First-principles data

Task: estimate the SCAN+rVV10 result for the (110) surface of NiSbAs in Pmn21 (8.9 Å film).
Answer: DOS within ~0.2 eV of EF 0.220 states/eV per atom

Q: What does r2SCAN meta-GGA give for the (001) surface of YTiF6 in Fm-3m (12.4 Å film) (remark: doubtful: the run may have ended in a false, metastable or unconverged electronic or spin state)?
A: The DOS within ~0.2 eV of EF is 0.391 states/eV per atom.

Q: What does r2SCAN+SOC give for a sheet of HfZr2TiTe8 in P2/m (2 layers) (remark: doubtful)?
A: The DOS within ~0.2 eV of EF is 0.221 states/eV per atom.

Q: What does HSE06 hybrid DFT give for tetragonal CoPt₄ (110) in I4/m (film 8.6 angstroms in thickness)?
A: The DOS within ~0.2 eV of EF is 0.392 states/eV per atom, the spin polarization ratio near the Fermi energy is -31.70 % and the maximum local spin moment is 2.520 μB.

Q: What does optPBE-vdW give for a (100) surface slab of Sc₂Au₂Zn₃ (with a thickness of about 9 Å, orientation given in the ordered crystal's own axes)?
A: The DOS within ~0.2 eV of EF is 0.791 states/eV per atom.

Task: estimate the DFT-LDA result for tetragonal WRu₂Ga in P4/mmm.
Answer: DOS within ~0.2 eV of EF 0.607 states/eV per atom and average electron speed at the Fermi level 4.835 10⁵ m/s

Task: estimate the DFT-LDA result for tetragonal NiCu₂Zn₃ in P4/mmm.
Answer: DOS within ~0.2 eV of EF 0.360 states/eV per atom

Q: What does HISS+SOC give for the (100) surface of Ta2Nb in I4/mmm (9.8 Å film)?
A: The DOS within ~0.2 eV of EF is 0.684 states/eV per atom.

Q: What does r2SCAN meta-GGA give for hexagonal Mn₄NiAuN₂ in P6̄m2?
A: The DOS within ~0.2 eV of EF is 0.534 states/eV per atom, the spin polarization ratio near the Fermi energy is -14.68 % and the maximum local spin moment is 3.060 μB.

Q: What does optPBE-vdW give for cubic V₄SbSe₈ (001) in F4̄3m (film 10.2 angstroms in thickness)?
A: The DOS within ~0.2 eV of EF is 0.430 states/eV per atom, the spin polarization ratio near the Fermi energy is 73.64 % and the maximum local spin moment is 1.854 μB.

Task: estimate the r2SCAN meta-GGA result for hexagonal Fe₃As (0001) in P6₃/mmc (film 4.2 angstroms in thickness).
Answer: DOS within ~0.2 eV of EF 1.040 states/eV per atom, spin polarization ratio near the Fermi energy -68.45 % and maximum local spin moment 3.018 μB

Q: What does r2SCAN meta-GGA give for a (010) surface slab of Mg₅Rh₆Bi (around 13 Å thick, {110} surface in the parent cubic setting, substitutional Li on the outermost Mg sites)?
A: The DOS within ~0.2 eV of EF is 0.598 states/eV per atom.

Task: estimate the GGA-PBEsol result for cubic TiPdZnAl (110) in F4̄3m (film 8.7 angstroms in thickness).
Answer: DOS within ~0.2 eV of EF 0.485 states/eV per atom

Q: What does GGA-PBEsol give for the (110) surface of SrHfPd2 in P4/mmm (4.8 Å film)?
A: The DOS within ~0.2 eV of EF is 0.691 states/eV per atom.

Task: estimate the AM05 result for rhombohedral Ti₂Au₂C (101̄1) in R3̄m (film 5.2 angstroms in thickness).
Answer: DOS within ~0.2 eV of EF 0.467 states/eV per atom

Task: estimate the GGA-PBEsol result for monoclinic Ti₃Rh₂Pt₂ in C2/m.
Answer: DOS within ~0.2 eV of EF 0.806 states/eV per atom, polycrystalline shear modulus in the Voigt-Reuss-Hill approximation 73.30 GPa, VRH Young's modulus 197.6 GPa, ν (Hill average) 0.348, polycrystalline P-wave velocity 5.142 km s⁻¹ and vt (polycrystal) 2.482 km s⁻¹

Task: estimate the MS-PBEl result for monoclinic VMo₄ in C2/m.
Answer: DOS within ~0.2 eV of EF 0.513 states/eV per atom

Q: What does GGA-PBEsol give for orthorhombic Rh₂Ge (100) in Pnma (film 8.1 angstroms in thickness)?
A: The DOS within ~0.2 eV of EF is 0.822 states/eV per atom.

Q: What does DFT-LDA give for rhombohedral MnCo₃ (0001) in R3̄m (film 3.9 angstroms in thickness)?
A: The DOS within ~0.2 eV of EF is 1.446 states/eV per atom, the spin polarization ratio near the Fermi energy is -25.48 % and the maximum local spin moment is 3.259 μB.

Q: What does mBEEF give for Ti4RuAg in P4/mmm?
A: The DOS within ~0.2 eV of EF is 0.530 states/eV per atom.

Task: estimate the r2SCAN meta-GGA result for rhombohedral SrAg₂Zn (112̄0) in R3̄m (film 4.5 angstroms in thickness).
Answer: DOS within ~0.2 eV of EF 0.278 states/eV per atom

Experimentally, Mn2PtPd (L1_0 (CuAu-I type), Pt/Pd disordered, P4/mmm) has an ordered moment of 4.093 μB (for Mn, 296 K, neutron powder diffraction).
Task: estimate the PBEsol+SOC result for orthorhombic Mn₂PtPd in Pmmm (remark: not the ground state).
Answer: DOS within ~0.2 eV of EF 0.486 states/eV per atom, maximum local spin moment 3.810 μB and maximum absolute m_orb over all atomic sites 0.067 μB

Q: What does rVV10 give for MnNiSTe in R3m?
A: The DOS within ~0.2 eV of EF is 0.562 states/eV per atom, the average electron speed at the Fermi level is 3.498 10⁵ m/s, the spin polarization ratio near the Fermi energy is 32.06 % and the maximum local spin moment is 3.554 μB.

Task: estimate the HISS result for tetragonal HfVGa (100) in P4/nmm (film 7.4 angstroms in thickness).
Answer: DOS within ~0.2 eV of EF 0.758 states/eV per atom

Task: estimate the HSEsol result for the (100) surface of LaAg2Al2 in P4/nmm (13.2 Å film).
Answer: DOS within ~0.2 eV of EF 0.571 states/eV per atom

Q: What does GGA-PBEsol give for tetragonal Mg₃PtAu₂ in P4/mmm?
A: The DOS within ~0.2 eV of EF is 0.318 states/eV per atom, the polycrystalline shear modulus in the Voigt-Reuss-Hill approximation is 36.86 GPa, the VRH Young's modulus is 98.86 GPa, the C11 is 122.8 GPa, the C12 is 97.14 GPa and the C13 is 91.82 GPa.

Q: What does HSE06 hybrid DFT give for a (110) surface slab of NbRuRhAl (approx. thickness 8 Å, Cu instead of the outermost Al)?
A: The DOS within ~0.2 eV of EF is 0.466 states/eV per atom.

Q: What does r2SCAN+SOC give for rhombohedral LaAg₂Zn in R3̄m?
A: The DOS within ~0.2 eV of EF is 0.697 states/eV per atom and the average electron speed at the Fermi level is 4.872 10⁵ m/s.

Q: What does GGA-PBEsol give for tetragonal Mn₂Al (101) in I4/mmm (film 10.5 angstroms in thickness) (remark: doubtful)?
A: The DOS within ~0.2 eV of EF is 1.245 states/eV per atom.

Task: estimate the GGA-PBEsol result for cubic CrRh₃ (111) in Pm3̄m (film 4.3 angstroms in thickness) (remark: doubtful).
Answer: DOS within ~0.2 eV of EF 1.565 states/eV per atom

Q: What does GGA-PBEsol give for a (100) surface slab of BaCoSi₂ (with a thickness of about 10 Å, orientation given in the ordered crystal's own axes)?
A: The DOS within ~0.2 eV of EF is 0.812 states/eV per atom.

Task: estimate the r2SCAN meta-GGA result for a (100) surface slab of TiTaSi (with a thickness of about 11 Å, orientation given in the ordered crystal's own axes).
Answer: DOS within ~0.2 eV of EF 0.768 states/eV per atom